First-principles data

AgCuIn4 in I422, Ge substituting for In, 6.25% Ge / r²SCAN / density of states within about 0.4 eV of the Fermi energy: 0.335 states/eV per atom
Li<sub>4</sub>Nb<sub>3</sub>Mn<sub>3</sub>Te<sub>2</sub>O<sub>16</sub> in Cm, neutral point defect Va<sub>Li</sub> (site 2 of 4), calculated in a cell of 28 atoms / r²SCAN (remark: not the ground state) / total spin magnetic moment of the cell: 15 μB / maximum local spin moment: 4.131 μB
Mo<sub>4</sub>S<sub>4</sub>SeTe<sub>3</sub> in P3m1, neutral point defect Va<sub>Te</sub> (site 1 of 3), calculated in a cell of 36 atoms / PBE+D3(BJ) / density of states within about 0.4 eV of the Fermi energy: 0.124 states/eV per atom
α-PbO2-type tin dioxide(100) slab in Pbcn, slab thickness = 7.2 Å / HSE06 / conduction band minimum below the vacuum level: 6.55 eV; vs lab value: SnO2 (P42/mnm): electron affinity 4.45 eV
ordered Ta<sub>0.25</sub>Nb<sub>0.75</sub>N in Imm2 / SevenNet-0 (machine-learned potential) / atomic volume: 11.0 Å³ per atom
ZrMoN2 in P-6m2, neutral H interstitial, 32-atom cell / LAK / density of states within about 0.4 eV of the Fermi energy: 0.390 states/eV per atom
sodium bismuth fluoride(11-20) slab in R-3m, slab thickness = 4.0 Å / HSE06@PBE / calculated minimum vertical band gap: 6.086 eV
Se in P3121 / r2SCAN+rVV10 / calculated widest gap in the density of states around E<sub>F</sub>: 0.642 eV / calculated ε(lowest unoccupied) − ε(highest occupied): 0.642 eV; vs lab value: band gap 1.85 eV